Simulation summary

ordered MoSSe0.5Te0.5, Fe_{Mo} defect (next to 3 S, 2 Se and 1 Te) in a sheet, x_Fe = 12.5% / GGA-PBEsol (remark: doubtful) / VBM depth below vacuum 4.2 eV
zinc-blende GaP in F-43m, #216, (1 1 0) surface plane, 11.7 Å thick / GGA-PBEsol / CBM depth below vacuum 4.2 eV [expt.: electron affinity 3.45 eV (single crystal, (110) face, cleaved surface, approximate preliminary value, photoemission)]
CsCl, (110)-oriented film, ~8 Å thick / r2SCAN meta-GGA / calculated direct band gap 5.229 eV
Cu2O in Pn-3m, #224, (1 1 1) surface plane, 7.3 Å thick / HSE03 / VBM depth below vacuum 5.6 eV [expt.: ionisation energy 5.78 eV ((111) face, 90 K, 6 eV laser photoemission)]
ordered Sn0.5Ge0.5BiSbTe4 in C2/m, #12 / DFT-LDA (remark: doubtful: it includes the strain energy of another functional's geometry) / heat of formation 0.0 eV atom⁻¹
zinc-blende AlSb / rSCAN (remark: doubtful: it includes the strain energy of another functional's geometry) / heat of formation -0.3 eV atom⁻¹ [expt.: formation enthalpy -50.2 kJ/mol (cubic, 298 K)]
GaTlTe2 in I4/mcm, #140, (1 0 1) surface plane, 10.5 Å thick / HSE06@PBE / VBM depth below vacuum 4.9 eV
Ni6PtFe in P4/mmm, #123, Au_{Ni} defect (next to 8 Ni and 4 Pt), x_Au = 8.33% / GGA-PBEsol / lattice parameter along the a axis 3.646 Å / c lattice constant 6.978 Å / average distance from the dopant site to its 12 nearest neighbors 2.622 Å / relative change in mean atomic volume 4.146 %
In3GaP4 in P-43m, neutral Ga vacancy, 32-atom cell / GGA-PBEsol (remark: doubtful: the moment doesn't fit the electron count, so bands are partly filled on this k-mesh) / net spin magnetic moment per cell 1.697 Bohr magnetons / highest spin magnetic moment among all atomic sites 0.127 Bohr magnetons
Ta2NbSi6 in C222, (001) surface, 19.7 Å film / GGA-PBEsol / workfunction 4.2 eV
face-centered cubic Yb, (0 0 1) surface plane, 10.7 Å thick / r2SCAN meta-GGA / mean distance to the closest neighbouring atom 3.799 Å / separation of the film's two opposite outermost atomic planes 8.137 Å / minimum distance between any two atoms 3.799 Å
BiIn2F in P4/nmm, #129, Se_{Bi} defect, x_Se = 12.5% / PBE+D3 / density of states within about 0.4 eV of the Fermi energy 0.281 states/eV per atom
Pt in Fm-3m, neutral B interstitial, 27-atom cell, from the pure elements / PET-OMat-S (machine-learned potential) / E_f -0.5 eV
Rb2PbCl6 in Fm-3m, Ga substituting for Pb, 1 in 4 / PBE0 (remark: doubtful: the cell's symmetry or starting geometry may have kept it from a lower structure) / highest spin magnetic moment among all atomic sites 0.123 Bohr magnetons
ordered Mg0.5Cd0.5S0.75Se0.25 in Cmmm, #65, biaxial ε_∥ = -1% on (010) ≡ {001}_tet / HSE06 hybrid DFT / calculated largest gap near E_F 0.976 eV / calculated ε(lowest unoccupied) − ε(highest occupied) 0.976 eV
NbWSe2Te2 in P3m1, #156, Ta_{Nb} defect, site fraction 1/4 / PBE+D3(BJ) / density of states within about 0.4 eV of the Fermi energy 0.446 states/eV per atom
ordered Sn0.1Ge0.6Si0.3 in R3m, #160, neutral O_{i} defect, periodic cell with 30 atoms / r2SCAN meta-GGA / maximum host-atom displacement Δr_max 0.439 Å
alpha-PbO2 in Pbcn, neutral O interstitial, 24-atom cell / GGA-PBEsol / maximum host-atom displacement Δr_max 0.451 Å
HfSiO4 in F-43m, #216, (1 1 0) surface plane, 5.8 Å thick / HSE06@PBE / calculated direct band gap 2.702 eV
GaBAsSb in R3m, (11-20) surface, 5.8 Å film / PBE+D3 (remark: doubtful: it includes the strain energy of another functional's geometry) / specific surface energy 0.9 J/m²
InBPSb in P3m1, #156 / r2SCAN meta-GGA / reciprocal of the direction-averaged inverse hole effective mass 0.191 m_e
Si3GeSn2 in P3m1, neutral Ge vacancy, 24-atom cell / DFT-LDA (remark: doubtful) / density of states within about 0.4 eV of the Fermi energy 0.299 states/eV per atom
IrCoCu2Al4 in P4mm, Ge substituting for Al (next to 4 Cu and 4 Ir), 6.25% Ge / GGA-PBEsol / density of states within about 0.4 eV of the Fermi energy 0.345 states/eV per atom / spin polarisation in the vicinity of the Fermi level 0.12 % / net spin magnetic moment per cell 1.702 Bohr magnetons / highest spin magnetic moment among all atomic sites 0.460 Bohr magnetons
In3SbBi2 in Pmm2, #25, neutral In_{i} defect, 24-atom cell, μ_i = μ_i(pure element) / DFT-LDA (remark: doubtful: it includes the strain energy of another functional's geometry) / E_f 0.9 eV
Na2BaS2 in P-3m1, #164, (11-20) surface plane, 6.8 Å thick / r2SCAN meta-GGA / CBM depth below vacuum 1.8 eV
Mo2Ta2C3 in Cm, #8 / r2SCAN meta-GGA / density of states within about 0.4 eV of the Fermi energy 0.476 states/eV per atom
In3GaScAlN6 in Cm / r2SCAN meta-GGA / calculated density 5.728 g cm⁻³ / mean distance to the closest neighbouring atom 2.007 Å / lattice parameter along the a axis 17.71 Å / lattice parameter b 3.395 Å / c lattice constant 5.496 Å / lattice angle β of the conventional cell 90.05 °
C in R-3m, #166, N_{C} defect, 1-in-32 doping, with +0.5% equibiaxial strain parallel to (111) / GGA-PBEsol / lattice parameter along the a axis 2.528 Å / c lattice constant 6.155 Å / average distance from the dopant site to its 4 nearest neighbors 1.592 Å / relative change in mean atomic volume 0.057 %
ordered AlP0.5As0.25Sb0.25 in R3m, #160 / revPBE / electron band mass 0.35 m_e
PbPdSr4 in Pmn21, #31, (1 0 0) surface plane, 10.7 Å thick / r2SCAN meta-GGA (remark: doubtful: it includes the strain energy of another functional's geometry) / specific surface energy 0.5 J/m²
Mn3MgLi2O8 in R-3m, #166, neutral Mn_{Li} defect, 28-atom cell, μ_i = μ_i(pure element) / optB88-vdW (remark: doubtful: it includes the strain energy of another functional's geometry) / E_f 1.4 eV
InAlSc4N6 in C2/m, #12, (0 1 0) surface plane, 4.7 Å thick / PET-OMat-S (machine-learned potential) / specific surface energy 2.7 J/m²